Simulation summary

Task: estimate the r2SCAN meta-GGA result for Cr5Al2Si (space group I4/mcm).
Answer: largest atomic moment 2.84 μB, magnetisation 0.00 T and size of the spin polarisation at Fermi level 0.00 %

Task: estimate the r2SCAN+rVV10 result for Sn₂VO₃(BO₃) (space group Pc, monoclinic) (remark: the magnetic order is undecided).
Answer: largest atomic moment 1.61 μB, magnetisation 0.19 T, size of the spin polarisation at Fermi level 89 % and lead of parallel spins over the best other order 0.0 meV per magnetic atom

Task: estimate the r2SCAN meta-GGA result for Ni₂Fe₃AlO₈ (space group Imma, orthorhombic).
Answer: largest atomic moment 3.74 μB, magnetisation 0.00 T and lead of parallel spins over the best other order -206 meV per magnetic atom
Experimentally, NiFe1.50Al0.50O4 (alloy, Fd-3m) has a saturation moment per atom of 0.0629 μB (annealed, extrapolated to 0 K).

Task: estimate the r2SCAN meta-GGA result for ErFeZn₂ (space group P1̄, triclinic) (remark: 4f moments left out).
Answer: largest atomic moment 2.86 μB, magnetisation 0.45 T and size of the spin polarisation at Fermi level 16 %

Task: estimate the r2SCAN+U result for K₉Co₇O₁₆ (space group C2, monoclinic).
Answer: largest atomic moment 2.89 μB, magnetisation 0.14 T and lead of parallel spins over the best other order -207 meV per magnetic atom

Q: What does r2SCAN meta-GGA give for Sr₄ON₂ (space group P2/m, monoclinic)?
A: The largest atomic moment is 0.25 μB, the magnetisation is 0.01 T, the size of the spin polarisation at Fermi level is 43 % and the lead of parallel spins over the best other order is -54 meV per magnetic atom.

Task: estimate the r2SCAN+rVV10 result for CoTi2Te5 (space group P-3m1).
Answer: largest atomic moment 1.90 μB, magnetisation 0.06 T and size of the spin polarisation at Fermi level 2 %

Task: estimate the r2SCAN+U result for Zn₂VO(PO₄)₂ (space group I4cm, tetragonal).
Answer: largest atomic moment 0.72 μB, magnetisation 0.00 T and lead of parallel spins over the best other order -1 meV per magnetic atom
Experiment gives it an ordered moment of 0.66 μB (for V, 1.5 K, neutron powder diffraction).

Q: What does r2SCAN+U give for Mn₂Sb₂O₇ (space group Fd3̄m, cubic)?
A: The largest atomic moment is 4.31 μB, the magnetisation is 0.00 T and the lead of parallel spins over the best other order is -5 meV per magnetic atom.

Task: estimate the r2SCAN meta-GGA result for FePd₂Ga₇ (space group I4/mmm, tetragonal) (remark: the magnetic order is undecided).
Answer: largest atomic moment 2.23 μB, magnetisation 0.15 T, size of the spin polarisation at Fermi level 41 % and lead of parallel spins over the best other order 2 meV per magnetic atom

Q: What does r2SCAN meta-GGA give for TiNi₂Si₂Bi (space group P4mm, tetragonal) (remark: the magnetic order is undecided)?
A: The largest atomic moment is 0.30 μB, the magnetisation is 0.02 T, the size of the spin polarisation at Fermi level is 6 % and the lead of parallel spins over the best other order is -2 meV per magnetic atom.

Q: What does r2SCAN+U give for CoPd₂ZrO₆ (space group P1̄, triclinic)?
A: The largest atomic moment is 2.61 μB, the magnetisation is 0.00 T and the lead of parallel spins over the best other order is -5 meV per magnetic atom.